Computed values

Task: estimate the DFT (PBEsol) result for monoclinic copper silver gallium bromide (CuAgGa₂Br₈) in C2, #5 (at 4.5 gigapascals).
Answer: lowest optical phonon at the zone centre (negative if imaginary) 32.07 cm⁻¹, mean electronic relative permittivity 4.802 and long-wavelength refractive index (mean over directions) 2.191

In the lab, unstrained NbPt2 (Immm) shows a volume of 15.60 Å³/atom (diffraction).
Task: estimate the CHGNet 0.3.0 (machine-learned potential) result for orthorhombic intermetallic NbPt₂ in Immm, #71 (uniaxial strain ∥ [010]: +2%).
Answer: volume 16.3 Å³/atom

Task: estimate the DFT (PBEsol) result for monoclinic TaVGe₂Si₂ in C2/m, #12 (remark: without LO-TO splitting).
Answer: highest zone-center phonon frequency 337 cm-1

Measurements on GaN (2H, P63mc) find a band gap of 3.4 eV.
Task: estimate the PBE0+SOC result for rhombohedral gallium nitride (GaN) in R3m, #160.
Answer: calculated smallest direct gap 3.765 eV

Task: estimate the DFT (r2SCAN) result for monoclinic Ca₅B₃O₉F in Cm, #8 (uniaxial strain ∥ [010]: -0.75%).
Answer: lowest optical phonon at the zone centre (negative if imaginary) 32.92 cm⁻¹, mean electronic relative permittivity 2.790 and long-wavelength refractive index (mean over directions) 1.670

Q: What does vdW-DF3-opt1 give for Ba4CaSc3Sb4 in I-42m?
A: The formation energy is -0.82 eV/atom.

Q: What does DFT (r2SCAN) give for cubic intermetallic CaLaPdCu in F-43m, #216 (remark: without LO-TO splitting)?
A: The highest zone-center phonon frequency is 180 cm-1.

Task: estimate the DFT (PBEsol) result for NbTaW in Imma.
Answer: formation energy 0.08 eV/atom

Task: estimate the DFT (PBEsol) result for tetragonal ordered Sn₀.₅Ge₀.₅Se₀.₅Te₀.₅ in P4mm, #99 (at 4.5 gigapascals).
Answer: change in volume -8.151 %

Q: What does PET-OMAD-S (machine-learned potential) give for orthorhombic intermetallic Ir₃Cu in Pmmm, #47?
A: The bulk modulus is 297 GPa.

Q: What does hybrid DFT (HSE06) give for triclinic GaPOS₃ in P1, #1?
A: The calculated smallest direct gap is 4.290 eV.

Q: What does v2-sregTM give for monoclinic cesium copper aluminum fluoride (CsCuAlF₆) in C2, #5?
A: The net magnetic moment is 0.11 μB/atom.

Q: What does hybrid DFT (HSE06) give for monoclinic In₆AsPS₄ in C2/m, #12?
A: The density of states within about 0.4 eV of the Fermi level is 0.158 states/eV per atom.

Task: estimate the hybrid DFT (HSE06) result for TiNb2 in P63/mmc.
Answer: calculated band gap 0.00 eV

Task: estimate the DFT (PBEsol) result for tetragonal vanadium nickel silicide (VNi₂Si₃) in P-4m2, #115.
Answer: density of states within about 0.2 eV of the Fermi level 0.713 states/eV per atom, shear modulus (Hill average) 70.90 GPa, Young's modulus (Hill average) 186.9 GPa, elastic constant C11 289.7 GPa, elastic constant C12 70.21 GPa and elastic constant C13 140.4 GPa

Q: What does DFT (PBEsol) give for tetragonal palladium zinc fluoride (PdZnF₄) in I-4, #82?
A: The volume is 15.5 Å³/atom.

Q: What does DFT (r2SCAN) give for tetragonal ordered HgS₀.₅Te₀.₅ in P-4m2, #115 ((001) biaxial strain, ε = +2%)?
A: The energy relative to the unstrained cell is 2.910 meV/atom and the mean in-plane stress, positive in tension is 0.742 GPa.

Q: What does DFT (r2SCAN) give for orthorhombic CdP₂?
A: The bulk modulus is 63 GPa.

Task: estimate the r²SCAN+rVV10 result for Cs2KIrH6 in Fm-3m.
Answer: mean electron effective mass 0.84 m_e

Q: What does PET-MAD-S 1.6 (machine-learned potential) give for orthorhombic intermetallic HfMg₅ in Cmmm, #65?
A: The shear modulus (Hill average) is 25.58 GPa, the Young's modulus (Hill average) is 65.26 GPa, the Poisson's ratio (Hill average) is 0.276, the longitudinal speed of sound in a polycrystal is 4.679 km/s, the transverse speed of sound in a polycrystal is 2.603 km/s and the elastic Debye temperature is 308.0 K.

Task: estimate the DFT (PBEsol) result for orthorhombic hafnium platinum silicide (Hf₂PtSi₂) in Immm, #71.
Answer: formation energy -1.02 eV/atom

Q: What does r²SCAN+D3(BJ)-ATM give for orthorhombic ordered Mg₀.₂₅Cd₀.₂₅Zn₀.₅S in Amm2, #38?
A: The lowest optical phonon at the zone centre (negative if imaginary) is 54.08 cm⁻¹, the mean electronic relative permittivity is 4.996 and the long-wavelength refractive index (mean over directions) is 2.235.

As measured, unstrained ZnMoO4 (wolframite, P2/c) has a band gap of 3.22 eV.
Task: estimate the r²SCAN+D3(BJ) result for ZnMoO4 in P21/c (-1% biaxial strain in the (001) plane).
Answer: calculated band gap 4.63 eV

Task: estimate the hybrid DFT (HSE06) result for monoclinic ordered ZrTa₀.₅Nb₀.₅O₄F in P2, #3 (+2.25% equibiaxial strain in (001), other strain components zero).
Answer: calculated band gap 4.85 eV